- Pr24Mg7Bi (space group P4/mmm): r2SCAN meta-GGA (remark: 4f moments left out; the magnetic order is undecided) largest atomic magnetic moment 0.23 μ_B, saturation magnetisation μ_0M_s 0.00 T, abs((N_↑ − N_↓)/(N_↑ + N_↓)) at E_F 6 %, min(E_non-FM) − E_FM 10 meV per magnetic atom
- cubic InY3 (space group Pm-3m, No. 221): r2SCAN meta-GGA largest atomic magnetic moment 0.41 μ_B, saturation magnetisation μ_0M_s 0.18 T, abs((N_↑ − N_↓)/(N_↑ + N_↓)) at E_F 56 %, min(E_non-FM) − E_FM 12 meV per magnetic atom
- tetragonal Be7AuMg8Si16P32 (space group I-4, No. 82): r2SCAN meta-GGA (remark: the magnetic order is undecided) largest atomic magnetic moment 0.13 μ_B, saturation magnetisation μ_0M_s 0.01 T
- Hf6Co23 (space group Fm-3m): r²SCAN+rVV10 largest atomic magnetic moment 2.15 μ_B, saturation magnetisation μ_0M_s 1.05 T, abs((N_↑ − N_↓)/(N_↑ + N_↓)) at E_F 29 %, min(E_non-FM) − E_FM 54 meV per magnetic atom; vs observed: saturation moment per atom = 0.523 μB (Th6Mn23 type)
- ErCrF6 (space group P312): r²SCAN+U (remark: 4f moments left out; the magnetic order is undecided) largest atomic magnetic moment 2.41 μ_B, saturation magnetisation μ_0M_s 0.32 T, min(E_non-FM) − E_FM 0.0 meV per magnetic atom
- triclinic Ca8Mo15O32Te (space group P1, No. 1): r²SCAN+U largest atomic magnetic moment 1.76 μ_B, saturation magnetisation μ_0M_s 0.00 T, min(E_non-FM) − E_FM -87 meV per magnetic atom
- tetragonal IrFe4 (space group I4/m, No. 87): r2SCAN meta-GGA largest atomic magnetic moment 2.94 μ_B, saturation magnetisation μ_0M_s 2.25 T, abs((N_↑ − N_↓)/(N_↑ + N_↓)) at E_F 19 %, min(E_non-FM) − E_FM 112 meV per magnetic atom
- tetragonal TaSr2O4 (space group I4/mmm, No. 139): r2SCAN meta-GGA largest atomic magnetic moment 0.22 μ_B, saturation magnetisation μ_0M_s 0.00 T, abs((N_↑ − N_↓)/(N_↑ + N_↓)) at E_F 0.00 %, min(E_non-FM) − E_FM -16 meV per magnetic atom
- tetragonal MnCaGe (space group P4/nmm, No. 129): r2SCAN meta-GGA largest atomic magnetic moment 3.91 μ_B, saturation magnetisation μ_0M_s 0.00 T, min(E_non-FM) − E_FM -322 meV per magnetic atom; vs observed: ordered moment = 3.34 μB (powder, for Mn, neutron diffraction)
- monoclinic CoS2C2N2 (space group C2/m, No. 12): r²SCAN+U+rVV10 largest atomic magnetic moment 2.48 μ_B, saturation magnetisation μ_0M_s 0.00 T, min(E_non-FM) − E_FM -3 meV per magnetic atom; vs observed: ordered moment = 3.018 μB (for Co, 1.5 K, powder neutron diffraction)
- rhombohedral In2Mn3Cl8 (space group R-3m, No. 166): r²SCAN+U+rVV10 largest atomic magnetic moment 4.49 μ_B, saturation magnetisation μ_0M_s 0.00 T, min(E_non-FM) − E_FM -1 meV per magnetic atom
- orthorhombic PdK2F5 (space group Cmcm, No. 63): r²SCAN+rVV10 largest atomic magnetic moment 0.45 μ_B, saturation magnetisation μ_0M_s 0.00 T, min(E_non-FM) − E_FM -56 meV per magnetic atom
- Ag24TcP7Te32 (space group P1): r²SCAN+rVV10 (remark: the magnetic order is undecided) largest atomic magnetic moment 1.21 μ_B, saturation magnetisation μ_0M_s 0.01 T, min(E_non-FM) − E_FM 0.0 meV per magnetic atom
- HfFe6Ga6 (space group Immm): r2SCAN meta-GGA largest atomic magnetic moment 2.53 μ_B, saturation magnetisation μ_0M_s 0.90 T, abs((N_↑ − N_↓)/(N_↑ + N_↓)) at E_F 42 %, min(E_non-FM) − E_FM 28 meV per magnetic atom
- Ca24BiCo5O36 (space group P-3): r²SCAN+U (remark: the magnetic order is undecided) largest atomic magnetic moment 1.07 μ_B, saturation magnetisation μ_0M_s 0.00 T, min(E_non-FM) − E_FM 0.0 meV per magnetic atom
- CuPdO2 (space group P42/mmc): r2SCAN meta-GGA largest atomic magnetic moment 0.55 μ_B, saturation magnetisation μ_0M_s 0.00 T, min(E_non-FM) − E_FM -76 meV per magnetic atom
- orthorhombic V2GdO4 (space group Pnma, No. 62): r2SCAN meta-GGA largest atomic magnetic moment 6.83 μ_B, saturation magnetisation μ_0M_s 0.00 T, min(E_non-FM) − E_FM -55 meV per magnetic atom
- Ag16Cd7MnSi8O32 (space group P1): r2SCAN meta-GGA (remark: the magnetic order is undecided) largest atomic magnetic moment 3.95 μ_B, saturation magnetisation μ_0M_s 0.07 T, min(E_non-FM) − E_FM 0.0 meV per magnetic atom
- tetragonal SnCo15Mg16Ge16 (space group I-42m, No. 121): r2SCAN meta-GGA (remark: the magnetic order is undecided) largest atomic magnetic moment 1.09 μ_B, saturation magnetisation μ_0M_s 0.00 T, abs((N_↑ − N_↓)/(N_↑ + N_↓)) at E_F 0.00 %
- V2FeB2 (space group P4/mbm): r2SCAN meta-GGA largest atomic magnetic moment 2.12 μ_B, saturation magnetisation μ_0M_s 0.00 T, abs((N_↑ − N_↓)/(N_↑ + N_↓)) at E_F 0.00 %, min(E_non-FM) − E_FM -44 meV per magnetic atom
- Ba7Ti20IrO36 (space group P1): r²SCAN+U (remark: the magnetic order is undecided) largest atomic magnetic moment 1.16 μ_B, saturation magnetisation μ_0M_s 0.01 T, min(E_non-FM) − E_FM -45 meV per magnetic atom
- rhombohedral Mo16GdO44 (space group R-3, No. 148): r2SCAN meta-GGA (remark: the magnetic order is undecided) largest atomic magnetic moment 6.87 μ_B, saturation magnetisation μ_0M_s 0.10 T, abs((N_↑ − N_↓)/(N_↑ + N_↓)) at E_F 86 %, min(E_non-FM) − E_FM 0.0 meV per magnetic atom
- triclinic Ti3FeBaNa2KSi4O18 (space group P1, No. 1): r²SCAN+U largest atomic magnetic moment 3.91 μ_B, saturation magnetisation μ_0M_s 0.00 T, min(E_non-FM) − E_FM -2 meV per magnetic atom
- cobalt blue (Al2CoO4): r²SCAN+rVV10 largest atomic magnetic moment 2.43 μ_B, saturation magnetisation μ_0M_s 0.00 T, min(E_non-FM) − E_FM -18 meV per magnetic atom; vs observed: ordered moment = 1.9 μB (spinel, for Co, 3 K, neutron powder diffraction)